DFT results

Ga2AlN3 (space group Cm), Cm-type order, 44% pairs of dissimilar atoms by LDA -> computed smallest direct gap 2.577 eV [experiment: Ga2AlN3 (alloy, P63mc): band gap 4.09 eV (film, photoluminescence peak)]
LiTiRhPb (space group F-43m) by TASK (remark: doubtful) -> effective mass of electrons 3.78 m₀